Computed values

Hg₃SeTe₂ (#44); DFT (PBEsol); cell volume per atom: 33 Å³/atom
half-Heusler CuMnSb; DFT (PBE) (remark: not the ground state); density ρ: 7.072 g/cc; average nearest-neighbor distance: 2.636 Å; unit cell dimension a: 6.088 Å; ⟨dNN⟩ (Cu site, 8-fold coordination): 2.636 Å [expt.: a = 6.095 Å (C1_b half-Heusler, 298 K)]
barium aluminum ruthenium oxide (BaAl₂RuO₆) (#155); LAK; near-Fermi-level density of states (DOS, window half-width ≈ 0.2 eV): 0.090 states/eV per atom
La-Ce-Cu-Sn compound LaCeCu₂Sn₂ (#164); MACE-MPA-0 (machine-learned potential); compression modulus: 57 GPa
In₄Al₂As₃Sb₃ (#5); r2SCAN meta-GGA; average electron effective mass: 0.05 m_e
ordered Sc₀.₇₅Al₀.₂₅N (#65), +2% strain applied along the [001] axis; DFT-LDA; cell volume per atom: 10 Å³/atom
Ca-Zr-Mn-Co compound CaZrMn₂Co₂ (#44), (001) in-plane biaxial strain of -1%; DFT-LDA; computed energy band gap: 0.0 eV
AlGaB₂N₄ (#38), +1% strain applied along the [001] axis; r2SCAN meta-GGA; cell volume per atom: 8 Å³/atom
trigonal Se (#154); PBE+D3(BJ); elastic stiffness constant C33: 99.28 GPa; elastic stiffness constant C44: 40.12 GPa; Hill-averaged Poisson ratio: 0.207; polycrystalline longitudinal sound velocity: 3.247 km s⁻¹; transverse wave speed cT in a polycrystalline solid: 1.974 km s⁻¹; elastic Debye temperature θD: 224.0 K [expt.: C33 74.1 GPa (hexagonal, single crystal, 300 K), C44 18.3 GPa (single crystal), Poisson's ratio 0.27 (trigonal, isotropic value calculated from elastic data), longitudinal speed of sound 3350 m/s, or 3.35 km/s (293 K), Debye temperature 151 K (trigonal, calorimetric); Se (amorphous): transverse speed of sound 0.96 km/s (290 K)]
tetragonal WSi₂ (#139), -2% strain applied along the [100] axis; WC; near-Fermi-level density of states (DOS, window half-width ≈ 0.2 eV): 0.097 states/eV per atom
CuO (P42/mmc), -1.5% uniaxial strain along [001]; PET-OMAD-S (machine-learned potential); cell volume per atom: 11 Å³/atom [expt.: unstrained CuO (C2/c): volume 10.13 Å³/atom (diffraction)]
In3SbP2 (I-4m2), -1.5% biaxial strain in the (110) plane, other dimensions held; PET-OMat-S (machine-learned potential); strain energy: 4.670 meV/atom; average of the two in-plane principal stresses (tension taken as positive): -1.746 GPa